According to r²SCAN, TlFeS₂ (Ima2) has an E_form of -0.56 eV atom⁻¹.
At the GW (G0W0@r²SCAN) level, (H₃O)LiSO₄ (R3) shows a calculated E_gap of 9.30 eV.
At the rev-vdW-DF2 level, Tl₂ZrBr₆ (P4/mnc) shows a calculated E_gap of 2.47 eV.
At the PBEsol+DMFT at 600 K, paramagnetic level, KV₂O₄ (C2/m) (double counting: following, kelvin: 600) shows a DMFT-calculated electronic gap of the paramagnet of 0.0 eV, a DMFT mass enhancement of 4.7, a γ_DMFT per f.u. of 174.4 mJ/(mol K²), a largest long-lived local moment along one axis in paramagnetic DMFT of 1.4 μ_B and a largest equal-time local moment ⟨m_z²⟩^(1/2) from dynamical mean-field theory (DMFT) of 1.83 μ_B.
At the r²SCAN level, NiTc2O8 (C2/c) shows an E_form of -1.44 eV atom⁻¹.
At the r²SCAN level, Pt₂HfSn (P6₃/mmc) shows a total magnetic moment per atom of 0.00 μ_B/atom.
According to r²SCAN, BaThO₃ (Imma) has a shear modulus G of 51 GPa and an elastic modulus (E) of 133 GPa.
According to r²SCAN+U, MnF₃ (P312) (remark: the magnetic order is undecided) has a total magnetic moment per atom of 1.00 μ_B/atom.
According to HSEsol, Be₂PdS₃ (P4₂/mmc) has an E_form of -1.00 eV atom⁻¹.
According to r²SCAN, antiperovskite Ca₃SbN has an average volume per atom of 22.8 Å³ per atom. In experiments on it, the volume is 22.87 Å³/atom (diffraction).
According to r²SCAN, ScMn2Ga3 (P4/mmm) has an average volume per atom of 15.6 Å³ per atom.
At the r²SCANh level, KLi₂As (R3̄m) shows a calculated direct gap Eg^dir of 1.30 eV, a density of 2.25 g/cm³ and a formation energy with respect to competing phases of 5 meV per atom.
At the r²SCAN level, Li₅VO₄F (Cm) shows a total magnetic moment per atom of 0.00 μ_B/atom.
At the HSE06 level, NiSi3P4 (I-42m) shows a calculated E_gap of 0.91 eV.
According to r²SCAN+rVV10, Te4Se5 (C2) has a total magnetic moment per atom of 0.00 μ_B/atom.
At the HSE06 level, CaVSiO₅ (Cc) shows a calculated direct gap Eg^dir of 2.73 eV.
At the r²SCAN level, CaIr₄CdB₄ (F222) shows an E_form of -0.53 eV atom⁻¹.
At the r²SCAN level, CsAuF₄ (Immm) shows a shear modulus G of 9 GPa and an elastic modulus (E) of 24 GPa.
At the r²SCAN level, MnMoN₂ (R3m) shows an E_form of -0.64 eV atom⁻¹.
At the r²SCAN+U level, Cu₄CoO₅ (C2/c) shows an E_form of -0.87 eV atom⁻¹.
At the r²SCAN level, CaGd₂TlN (Imma) shows an average volume per atom of 23.2 Å³ per atom.
At the r²SCAN+rVV10 level, TlSbTe2 (C2/c) shows a total magnetic moment per atom of 0.00 μ_B/atom.
At the r²SCAN level, Nb₂Mo₂O₁₁ (C2/m) shows a density of 4.31 g/cm³, an atomisation energy per atom of 6.07 eV atom⁻¹ and an electronic density of states at the Fermi level N(EF) of 0.134 per eV per atom.
At the r²SCAN+rVV10 level, Zn3CrS4 (I222) (remark: the magnetic order is undecided) shows a maximum on-site magnetic moment of 3.27 μ_B, a volume magnetization μ0M of 0.30 T and an energy by which FM order is favored over the best competing order of 0.2 meV per magnetic atom.
At the r²SCAN+rVV10 level, spinel CdCr₂S₄ (Fd3̄m) shows an average volume per atom of 19.2 Å³ per atom. As measured, CdCr2S4 (Fd-3m) has a volume of 19.05 Å³/atom (diffraction).
According to r²SCAN, LaCu₂O₄ (C2/c) has an E_form of -1.85 eV atom⁻¹.
According to PBE, Ta₄Re₃Pt (Im3̄m) has a total magnetic moment per atom of 0.00 μ_B/atom.
At the r²SCAN level, GeTa4O12 (I-4) shows an E_form of -2.86 eV atom⁻¹.
At the r²SCAN level, GdAl₃ (P6₃/mmc) shows a bulk modulus B0 of 72 GPa.
At the r²SCANh level, NaGaTe₂ (I4/mcm) shows an average volume per atom of 29.1 Å³ per atom.
At the r²SCAN level, Cr4NiAs5 (C2) shows a maximum on-site magnetic moment of 2.88 μ_B, a volume magnetization μ0M of 0.44 T, a magnitude of the spin polarization at the Fermi level of 13 % and an energy by which FM order is favored over the best competing order of -26.1 meV per magnetic atom.
According to HSE06, (P₄N₄Br₈)(BrCl)₂ (P1̄) has a calculated E_gap of 3.86 eV.